AgZn₅ in Cmmm was studied in DFT-r2SCAN, where its volume equals 14.6 Å^3/atom.
Sc₂InAgSe₄ in P2/m was studied in DFT-r2SCAN, where its volume equals 23.7 Å^3/atom.
Within DFT-PBEsol, CaMn₂P₂ in I4/mmm (ferromagnetic (001) planes stacked antiferromagnetically) is found to have a volume of 14.4 Å^3/atom.
Within DFT-HSE06, Co2Pt2Ni3 in C2/m (+2.4% uniaxial strain along [010]) (remark: doubtful: it relaxed to a cell whose proportions differ from the given one's by over 8%) is found to have a volume of 13.1 Å^3/atom.
Ge₂N₂O in Imm2 ((100) biaxial strain, ε = +2%) was studied in MACE-MPA-0 (machine-learned potential), where its volume equals 14.6 Å^3/atom. In the lab, unstrained Ge2N2O (Cmc21) shows a volume of 13.68 Å³/atom (diffraction).
Y₃Cu₄Al₂ in C2/m was studied in optPBE-vdW, where its volume equals 19.5 Å^3/atom.
Mn₅Co₆Si in Immm was studied in DFT-r2SCAN, where its volume equals 11.3 Å^3/atom.
Within DFT-r2SCAN, SrNi₂P₂ in I4/mmm ((110) biaxial strain, ε = +2.4%) is found to have a volume of 17.3 Å^3/atom.
Within CHGNet 0.3.0 (machine-learned potential), Mn2MoN in R3m (+2% biaxial strain in the (11-20) plane) is found to have a volume of 11.3 Å^3/atom.
Within PET-OMat-S (machine-learned potential), Ti₅Mo₄ in P-3m1 is found to have a volume of 16.2 Å^3/atom.
Y₆PbGe₃Si₄ in P1 ((001) biaxial strain, ε = -1.5%) was studied in MACE-MPA-0 (machine-learned potential), where its volume equals 22.1 Å^3/atom.
Within DFT-PBEsol, Mn₆O in P-31m (uniaxially strained by -1.5% along [11-20]) is found to have a volume of 9.8 Å^3/atom.